Crystal	Space group	Case	Method	Remark	Result	observed
La2PbHO	P4/nmm	-	r2SCAN+rVV10	-	cell volume per atom 22.4 A^3/atom	-
lithium magnesium borate	C2/c	-	HSE	-	calculated band gap 6.79 eV	-
BiScO4	Cmmm	-	r2SCAN+rVV10	-	density 6.89 g/cm^3; energy relative to the most stable decomposition products 20 meV per atom; cohesive energy (E_coh) 5.23 eV per atom	-
Ti3NbIn2N2 (10-10) surface	P3m1	-	LDA	-	surface energy γ 1.84 J/m^2	-
As2Te2S	R-3m	-	rev-vdW-DF2	-	density 5.66 g/cm^3; energy relative to the most stable decomposition products -3 meV per atom	-
VIr2	P-3m1	-	r²SCAN	-	cell volume per atom 14.0 A^3/atom	-
Li12AuPa3Se16	C2	-	r²SCAN	-	net magnetization 0.00 Bohr magnetons per atom	-
Cu7RuV8O32	P1	-	r2SCAN+U+rVV10	-	ΔE_f -1.57 eV per atom	-
mercury(II) metavanadate	Pbcn	-	r²SCAN	-	net magnetization 0.00 Bohr magnetons per atom	-
orthorhombic holmium orthochromite	-	-	r2SCANh	4f levels left out	calculated band gap 3.91 eV	band gap 3.26 eV (orthorhombic GdFeO3-type perovskite, powder, 300 K, UV-Vis-NIR absorption)
Ag2HfTe3	C2/m	-	r2SCAN+rVV10	-	shear modulus 19 GPa; Young modulus 50 GPa	-
hexagonal antiperovskite Ba3SbN	-	start: r²SCAN	G0W0 from r2SCAN	-	minimum over k of E_c(k) − E_v(k) in r2SCAN-based G0W0 1.58 eV; energy difference between the lowest direct and fundamental quasiparticle gaps (G₀W₀, r²SCAN starting point) 0.00 eV	-
La16OsSi11	P-4	no spin	r²SCAN	-	cell volume per atom 28.8 A^3/atom	-
MgZnSe2	I-42d	-	HSE	-	cell volume per atom 24.7 A^3/atom	-
Ba3Sc2WO9	P-3m1	element: O	r2SCAN, with a core hole	-	mean O 1s BE (with core hole) 527.83 eV; ΔE_B of O 1s (max − min over sites) 0.86 eV	-
BiCdS2Cl	Pnma	-	the study of doping limits (r2SCAN+rVV10, against HSE06's band edges)	-	n-type dopability limit below the conduction-band minimum (CBM) 0.62 eV; p-type dopability limit above the valence band edge 0.95 eV	-
La2HgO2S2 (310) surface	C2/m	-	r²SCAN	-	surface energy γ 0.60 J/m^2	-
TiGeO4	I41md	-	r²SCAN	-	ΔE_f -2.52 eV per atom	-
Mg3HgTe4	P-43m	Sb_Te center	the study of a defect (r2SCAN+rVV10, along one configuration coordinate)	-	Huang–Rhys parameter S of the defect center 14.0; width of the acceptor-related luminescence band at room temperature 0.34 eV	-
barium digermanate	Cmce	gap: HSE06, wavelength: 589, thickness: 500	r2SCAN with independent particles and HSE06's gap, at long wavelengths	-	index of refraction n(λ → ∞) at the independent-particle level 1.89; independent-particle birefringence Δn in the long-wavelength limit 0.028	-
CaIn5O8	P4332	-	r²SCAN	-	ΔE_f -1.94 eV per atom	-
Ba2Bi2O5	P2_1/c	atoms: as cut, against: GaAs	G0W0 from r2SCAN	-	calculated E_g (G0W0) 3.21 eV	-
Fe5Ga3	Cmmm	-	r2SCAN+rVV10	-	ΔE_f -0.11 eV per atom	-
CdZr4N3	P6_3/mmc	-	r²SCAN	-	B_0 173 GPa	-
TiW8	R-3	-	r²SCAN	-	signed spin polarisation of the current (majority +, minority −) 0.00 %; minimum plasma frequency over all directions 5.98 eV; highest Drude plasma frequency along any direction 6.05 eV; resistivity × mean free path (ρλ) 10.7 10⁻¹⁶ Ω m²; ρλ figure of merit along the optimum axis 10.5 10⁻¹⁶ Ω m²; product of bulk resistivity and mean free path along the least favourable axis 11.1 10⁻¹⁶ Ω m²	-
HfTaRe2	Fm-3m	-	r²SCAN	-	shear modulus 119 GPa; Young modulus 310 GPa	-
In2GeSe4	C2/m	-	r2SCAN+rVV10	-	B_0 52 GPa	-
AgAlSnSe4	I-4	-	r2SCAN+rVV10	-	B_0 34 GPa	-
CuAlSnSe4	I-4	-	HSE	-	calculated band gap 1.63 eV	CuAlSnSe4 (tetragonal): band gap 1.9 eV
ScTiP	Pnma	-	r2SCAN+rVV10	-	cell volume per atom 16.6 A^3/atom	-
La2AlTe	Cmcm	(010) surface	r²SCAN	-	surface energy γ 0.34 J/m^2	-
AlF3	Cmcm	-	r²SCAN	-	density 2.86 g/cm^3; energy relative to the most stable decomposition products 8 meV per atom; cohesive energy (E_coh) 5.42 eV per atom	AlF3 (R-3c): density 3.07 g/cm³ (288 to 298 K), cohesive energy 510 kcal/mol (298 K)